Computed values

crystal	space group	case	theory	remark	result	measured
rhombohedral AgAsSe$_2$	R$\bar{3}$m	-	PBE0	-	calculated energy band gap 0.91 eV	AgAsSe2 (rocksalt (B1), Fm-3m): band gap = 0.9 eV
orthorhombic TlTaS$_3$	Pnma	r2SCAN-optimized structure	r²SCANh	-	calculated E$_g$ (direct) 1.21 eV	band gap = 0.78 eV (chain structure of edge-sharing double octahedra, powder, optical measurement)
orthorhombic Bi$_6$Cu$_3$S$_{10}$I	Pnma	-	r²SCAN+rVV10	-	formation enthalpy -0.40 eV atom⁻¹	-
hexagonal Gd$_5$Si$_3$	P6$_3$/mcm	-	r²SCAN+rVV10	-	magnetization M 4.75 μB/atom	-
SrO2	I4/mmm	-	HSE06+D3	-	calculated E$_g$ (direct) 4.55 eV	-
GaMo4S8	F-43m	-	r²SCANh	-	calculated E$_g$ (direct) 0.85 eV	-
CsCl-type TlBr	Pm-3m	-	B3LYP	-	mean atomic volume 35.5 Å³ per atom	volume = 31.52 Å³/atom (diffraction)
alpha-Tl	-	-	vdW-DF3-opt2	-	lattice constant a 3.518 angstrom; lattice constant c 5.562 angstrom	a = 3.457, c = 5.525 Å (α, A3)
β-K$_2$CrO$_4$	-	-	PBE0	-	calculated energy band gap 5.45 eV	-
monoclinic GaTe	C2/m	-	PBE0	-	lattice constant a 18.723 angstrom; b-axis length 4.105 angstrom; lattice constant c 11.020 angstrom; lattice parameter β 109.32 deg	a = 17.404, b = 4.077, c = 10.456 Å (on the paper's own axes)
hcp Cd	P63/mmc	-	r²SCAN+D4, Reuss's bound, as under hydrostatic pressure	-	bulk modulus B$_0$ 42 GPa	bulk modulus = 46.7 GPa (hcp)
ilmenite CoTiO$_3$	-	-	rVV10	without LO-TO splitting	highest Γ-point phonon frequency 636 cm-1	highest zone-centre phonon = 693 cm⁻¹ (ilmenite, single crystal, 300 K, polarized Raman scattering)